We ran AM05 on InGa2BAs4 [Pmm2] (remark: doubtful: the gap is so narrow that the bands may be crossed or inverted) and found that its calculated VBM–CBM gap is 0.1 eV. We ran vdW-DF3-opt1 on AuIrSe2 [R-3m] and found that its calculated VBM–CBM gap is 0.6 eV. When AuSbO4 [C2/c] is calculated with DFT-LDA, the calculated VBM–CBM gap is 2.0 eV. We ran HSE06 hybrid DFT on MgLiAgTiSe4 [I-4] and found that its calculated VBM–CBM gap is 2.2 eV. We ran WC on LiSc2TaO6 [R3] (+0.75% biaxial strain in the (0001) plane) and found that its calculated VBM–CBM gap is 4.1 eV. When WO2 [Fm-3m] (+1% biaxial strain parallel to (001)) is calculated with MS2, the calculated VBM–CBM gap is 0.0 eV. When ordered Ga0.75Al0.25P0.25Sb0.75 [Cm] is calculated with mBEEF, the calculated VBM–CBM gap is 0.4 eV. When Sc3GaAl2N6 [P-3m1] is calculated with HSE06 hybrid DFT, the calculated VBM–CBM gap is 2.1 eV. When cubic BaZrO3 [Pm-3m] is calculated with HISS+SOC, the calculated VBM–CBM gap is 5.5 eV. Experiment gives it a band gap of 4.8 eV (cubic perovskite, powder, UV-visible spectroscopy). When CuZnAlSe3 [Cm] is calculated with HISS, the calculated VBM–CBM gap is 2.3 eV. When Rb2InGaH4 [Amm2] is calculated with DFT-LDA, the calculated VBM–CBM gap is 1.0 eV. When K2HfCl2I4 [C2/m] is calculated with HSE06 hybrid DFT, the calculated VBM–CBM gap is 3.2 eV.